First-principles data

Calculations on iron silver germanide (Fe₆AgGe₄) (space group R3̄m, no. 166) with DFT (PBE) yield a largest atomic spin magnetic moment of 2.060 μB.
Calculations on a freestanding sheet of Sn₂VS₄Se₂ with DFT (LDA) yield a largest atomic spin magnetic moment of 0.736 μB.
Calculations on Pd₄FePt₃ intermetallic (space group I4/mmm, no. 139) with PW91 yield a largest atomic spin magnetic moment of 3.337 μB.
With DFT (r2SCAN), we obtain for potassium bismuth vanadium oxide (K₃BiV₂O₈) (space group P3̄m1, no. 164) a largest atomic spin magnetic moment of 0.000 μB.
Calculations on potassium vanadium tungsten oxide (KVW₂O₉) (space group Cmmm, no. 65) with DFT (r2SCAN) yield a largest atomic spin magnetic moment of 0.000 μB.
With PBE+U, we obtain for copper chromium fluoride (Cu₅CrF₈) (space group R3̄m, no. 166) a largest atomic spin magnetic moment of 2.980 μB.
Calculations on cobalt rhodium nickel phosphide (Co₂RhNiP₂) (space group P6̄2m, no. 189) with DFT (r2SCAN) yield a largest atomic spin magnetic moment of 0.922 μB.
With DFT (r2SCAN), we obtain for sodium chromium iron oxide (Na₃Cr₂FeO₆) (space group C2/m, no. 12) a largest atomic spin magnetic moment of 4.100 μB.
With hybrid DFT (HSE06), we obtain for Sb₂FeGaO₆ (space group R3, no. 146) a largest atomic spin magnetic moment of 4.184 μB.
Calculations on BaMnSb2 (space group I4/mmm) with DFT (r2SCAN) yield a largest atomic spin magnetic moment of 4.111 μB. As measured, BaMnSb2 (I4/mmm) has an ordered moment of 3.95 μB (for Mn, at 4 K, by neutron diffraction, on a single crystal).
With DFT (PBE), we obtain for iron nickel titanium oxide (FeNiTi₂O₆) (space group R3, no. 146) (-1% biaxial strain in the (0001) plane) a largest atomic spin magnetic moment of 3.669 μB, an E_strain of 5.607 meV atom⁻¹ and an average in-plane stress (tensile positive) of -2.754 GPa.
Calculations on CuCrHfSe4 (space group P2/m) with DFT (PBEsol) yield a largest atomic spin magnetic moment of 2.816 μB.
With DFT (r2SCAN), we obtain for nickel tungsten oxide (Ni₂WO₆) (space group P4₂/mnm, no. 136) a largest atomic spin magnetic moment of 1.070 μB.
With PBE+U, we obtain for MgCrB₃O₇ (space group Cmme, no. 67) a largest atomic spin magnetic moment of 2.960 μB.
Calculations on RbAgMnF6 (space group Imma) with PBE+U yield a largest atomic spin magnetic moment of 3.580 μB.
Calculations on rubidium copper iron fluoride (Rb₂CuFeF₆) (space group I4/mmm, no. 139) with PBE+U yield a largest atomic spin magnetic moment of 4.340 μB.
Calculations on potassium chromium selenide (KCrSe₂) (space group R3̄m, no. 166) (+1.5% biaxial strain in the (0001) plane, other dimensions held) with PW91 yield a largest atomic spin magnetic moment of 3.149 μB.
Calculations on cesium manganese nickel fluoride (Cs₄MnNi₃F₁₂) (space group R3̄m, no. 166) with DFT (PBEsol) yield a largest atomic spin magnetic moment of 4.473 μB.
With SCAN, we obtain for HgMnTe2 (space group P-4m2) a largest atomic spin magnetic moment of 4.201 μB.
With DFT (PBEsol), we obtain for calcium manganese antimonide (CaMn₂Sb₂) (space group P3̄m1, no. 164) a largest atomic spin magnetic moment of 3.664 μB. In the lab, it shows an ordered moment of 3.46 μB (for Mn, neutron diffraction).
With DFT (LDA), we obtain for Cr₂OSI₂ (space group Pmm2, no. 25) (at 2 GPa) a largest atomic spin magnetic moment of 3.216 μB.
With DFT (r2SCAN), we obtain for Sc2MnGeTe5 (space group P3m1) a largest atomic spin magnetic moment of 4.254 μB.
Calculations on copper gallium vanadium selenide (Cu₂GaVSe₄) (space group I4̄, no. 82) (on the lattice of Cu2GaAlSe4) with HSEsol yield a largest atomic spin magnetic moment of 1.808 μB.
Calculations on lithium vanadium fluoride (LiVF₃) (space group R3̄, no. 148) (-1.5% biaxial strain in the (0001) plane) with WC yield a largest atomic spin magnetic moment of 2.164 μB.